Simulation summary

| compound | symmetry | experiment | functional | cell volume per atom [A^3/atom] |
|---|---|---|---|---|
| rhombohedral K₄ZnCSe | R3m, no. 160 | - | MACE-MPA-0 (machine-learned potential) | 32.2 |
| KLiNb2O6 | R3 | - | DFT (r2SCAN) | 12.6 |
| orthorhombic VSn₂MoO₈ | Imm2, no. 44 | - | DFT-PBEsol | 11.4 |
| cubic Si₃Ge₅ | P-43m, no. 215 | - | GFN1-xTB (tight binding) | 23.4 |
| hexagonal InC | P6₃/mmc, no. 194 | - | DFT-PBEsol | 15.9 |
| AlB2-type molybdenum diboride | - | volume 8.27 Å³/atom (diffraction) | MACE-MPA-0 (machine-learned potential) | 8.8 |
| TlSe-type thallium indium telluride | I4/mcm, no. 140 | volume 32.38 Å³/atom (diffraction) | PET-OMat-S (machine-learned potential) | 34.9 |
| orthorhombic TiNbO₄ | Cmmm, no. 65 | - | SevenNet-0 (machine-learned potential) | 11.5 |